Simulation summary

With GGA-PBEsol, we obtain for vanadia (V2O5) [R-3m] (remark: doubtful: it relaxed to a cell whose proportions differ from the given one's by over 8%) a lowest zone-centre optic mode frequency (negative when imaginary) of -62.81 1/cm.
With SCAN, we obtain for AlGa5N6 [P31m] an average electron effective mass of 0.21 m₀.
Calculations on calcite-type AlBO3 [R-3c] (+3% biaxial strain in the (0001) plane) with PET-OMat-S (machine-learned potential) yield a strain energy of 26.14 meV per atom and an avg. in-plane stress (+ = tension) of 16.14 GPa.
With PET-OMat-S (machine-learned potential), we obtain for PdAuSn8 [C222] a compression modulus of 50 GPa.
With LDA, we obtain for NiFe2 [P-3m1] (-3.6% biaxial strain in (0001), no Poisson relaxation) a near-Fermi-level density of states (DOS, window half-width ≈ 0.2 eV) of 1.200 states/eV per atom, a mean Fermi velocity ⟨v_F⟩ of 2.721 10⁵ m/s, a near-E_F spin polarization of -66.31 % and a max. atomic spin moment m_s of 2.559 Bohr magnetons.
With GGA-PBE, we obtain for diplatinum silicide (Pt2Si) [I4/mmm] ((001)-plane biaxial strain: -0.5%) a lowest zone-centre optic mode frequency (negative when imaginary) of 130.0 1/cm.
As measured, InN (Fm-3m) has a bulk modulus of 170 GPa (rocksalt). Calculations on B1 indium mononitride with LDA yield a compression modulus of 195 GPa.
Experimentally, WSi2 (I4/mmm) has a volume of 13.48 Å³/atom (diffraction). Calculations on hexagonal tungsten silicide with r²SCAN yield a volume per atom of 13.4 Å3/atom.
Calculations on Co2Mo [Fd-3m] (+0.75% uniaxial strain parallel to [001]) with BLYP yield a near-Fermi-level density of states (DOS, window half-width ≈ 0.2 eV) of 1.665 states/eV per atom, a near-E_F spin polarization of -19.66 % and a max. atomic spin moment m_s of 0.574 Bohr magnetons.
With GGA-PBEsol, we obtain for Ca2Mg2HfScGe4 [Amm2] (+1.6% biaxial strain in the (001) plane, other dimensions held) a mean nearest-neighbor separation of 2.738 angstrom, a d_min(Ge–first shell) of 2.469 angstrom and a maximum first-shell bond length around germanium of 3.071 angstrom.
With HSEsol, we obtain for a two-dimensional (2D) nanosheet of boron nitride (BN) an E_vac − E_CBM of 0.92 eV.
With SevenNet-l3i5 (machine-learned potential), we obtain for WC-type niobium(III) nitride ((11-20)-plane biaxial strain: -0.75%) (remark: without LO-TO splitting) a highest Γ-point phonon frequency of 554 1/cm.
Calculations on Ga8P5As3 [Pm] (+1% biaxial strain in the (100) plane) with GFN1-xTB (tight binding) yield a strain energy of 1.864 meV per atom and an avg. in-plane stress (+ = tension) of 1.284 GPa.
With r²SCAN, we obtain for Mo3Si5C8 [P3m1] ((0001)-plane biaxial strain: +1.5%) a strain perpendicular to the (0001) plane of -0.724 %.
Experimentally, Nb2O5 (C2/m) has a volume of 14.64 Å³/atom (diffraction). With PW91, we obtain for R-Nb2O5 [C2/m] a volume per atom of 14.7 Å3/atom.
Calculations on CuAsS2 [P-4m2] with PET-OMat-S (machine-learned potential) yield a volume per atom of 20.3 Å3/atom.